Computed values

compound, symmetry, system, theory, remark, result, experimental value
CuAl2SiN4, P-6m2, "substitutional silver impurity at the copper site, 1 in 4", GGA-PBE, -, density of states N(E) averaged over approximately EF ± 0.4 eV 0.156 states/eV per atom, -
Bi2ZrWO8, C2, "neutral vacant oxygen site (site 1 of 4), 24-atom cell", GGA-PBEsol, doubtful, theoretical largest gap near EF 0.862 eV, -
rock-salt LaP(001) surface, Fm-3m, 12.0 Å film, GGA-PBEsol, -, surface energy γ 0.7 J m⁻², -
Hf2W2N5(010) surface, C2/m, 4.3 Å film, PET-OMat-S (machine-learned potential), -, surface energy γ 1.0 J m⁻², -
ilmenite CdSnO3, -, -, GGA-PBEsol, -, incompressibility 132 GPa, CdSnO3 (phase not stated): bulk modulus 185 GPa
MgCuClBr3, Cm, -, PBE+D3(BJ), -, average spacing between adjacent layers 6.077 angstrom, -
SbAs3N4, -, isolated sheet, HSE, doubtful: it includes the strain energy of another functional's geometry, mixing enthalpy ΔH_mix with respect to AsN and SbN in the same 2D structure 9.093 meV atom⁻¹, -
InGaScAlO6, Cm, -, DFT-LDA, -, reciprocal of the direction-averaged inverse hole effective mass 4.324 m_0, -
fcc Ru(111) surface, -, 10.9 Å film, GGA-PBE, -, E_vac − EF 5.0 eV, Ru (P63/mmc): work function 4.73 eV (contact potential difference)
rock-salt ThSb, -, -, r²SCAN, -, volume per atom 32 Å3/atom, volume 31.52 Å³/atom (diffraction)
InAlO3, P63/mmc, -, HSE03, -, theoretical largest gap near EF 3.513 eV; theoretical electronic gap between occupied and empty levels 3.513 eV, -
CdZnNb2O7, C2, -, GGA-PBE, -, "Voigt–Reuss–Hill shear modulus 19.50 GPa; Hill Young's modulus EH 53.96 GPa; maximum zone-centre phonon frequency ω_max of the modelled cell 848.4 cm-1; Poisson's ratio νH in the Hill approximation 0.384; isotropic aggregate VP 4.639 km/s; speed of sound (shear waves, polycrystal) 2.013 km/s", -
CsCaCl3, Cmmm, "neutral vacant calcium site, under -1.5% of biaxial strain in the (110) plane (on the ordered crystal's own axes), 30-atom cell", r²SCAN0, -, theoretical largest gap near EF 6.645 eV; theoretical electronic gap between occupied and empty levels 0.785 eV; net μ_spin per cell 2 μB; highest spin moment of any atom 0.301 μB, -
IrPtAl3(11-20) surface, P3m1, 6.3 Å film, GGA-PBE, -, E_vac − EF 4.7 eV, -
La2FeO2S2(010) surface, C2/m, 7.8 Å film, GGA-PBEsol, -, net spin moment 0.6 μ_B/atom, -
Pb3Se2Te, C2/m, "(010) surface, 20.2 Å film", GGA-PBE, -, mean distance to the closest neighbouring atom 3.027 angstrom; film thickness measured between the outermost atomic centers 18.27 angstrom; minimum interatomic distance 2.925 angstrom, -
Pd3IrCo12, P-6m2, -, SevenNet-l3i5 (machine-learned potential), -, formation energy per atom 0.1 eV/atom, -
Zn2In2Se3S, P4/mmm, -, r²SCAN+rVV10, -, volume per atom 21 Å3/atom, -
MnNiAlSi, F-43m, -, MACE-MPA-0 (machine-learned potential), -, "isotropic aggregate VP 6.071 km/s; speed of sound (shear waves, polycrystal) 3.187 km/s; ΘD (elastic) 470.9 K", -
Ta2NbC3, P-3m1, "neutral antisite tantalum on the niobium sublattice, 24-atom cell, from the pure elements", PET-OMat-S (machine-learned potential), -, defect formation energy -0.2 eV, -
La2SSe2, P-6m2, -, r²SCAN, -, theoretical band-gap energy 1.5 eV, -
LaMnRuSi2, I-4m2, "(100) surface, 6.1 Å film", GGA-PBEsol, -, net spin moment 0.6 μ_B/atom, -
CdCl2, R-3m, "isolated sheet, 5 layers", r²SCAN+D4, -, average electron effective mass 0.38 m_0, -
TaMoC2, Imm2, -, GGA-PBEsol, -, density of states N(E) averaged over approximately EF ± 0.4 eV 0.515 states/eV per atom, -
LiAg2Cd(110) surface, Fm-3m, 9.1 Å film, GGA-PBEsol, -, E_vac − EF 4.0 eV, -
ScZnInO4, R3m, "neutral vacant scandium site, 28-atom cell", r²SCAN, -, net μ_spin per cell 3 μB; highest spin moment of any atom 0.372 μB, -
Cu2Sb-type MnAlGe(100) surface, P4/nmm, 5.8 Å film, vdW-DF2, -, net spin moment 0.8 μ_B/atom, -
Ge2PbC3, P3m1, -, rev-vdW-DF2, -, formation energy per atom 0.9 eV/atom, -
FeB-type TiSi(010) surface, Pnma, 7.2 Å film, GGA-PBE, -, density of states N(E) averaged over approximately EF ± 0.2 eV 0.678 states/eV per atom, -
BaCa2NBi, P4/mmm, -, PBE+D4, doubtful, "Voigt–Reuss–Hill shear modulus 34.99 GPa; Hill Young's modulus EH 84.10 GPa; Poisson's ratio νH in the Hill approximation 0.202; isotropic aggregate VP 4.214 km/s; speed of sound (shear waves, polycrystal) 2.576 km/s; ΘD (elastic) 279.7 K", -
SiGe2N4, P21/m, "(010) surface, 4.5 Å film", r²SCAN, -, mean distance to the closest neighbouring atom 1.726 angstrom; film thickness measured between the outermost atomic centers 3.714 angstrom; minimum interatomic distance 1.613 angstrom, -
In2AsBi, -, "substitutional selenium impurity at the arsenic site in a sheet, 11.1% Se", GGA-PBEsol, doubtful, E_vac − EF 4.1 eV, -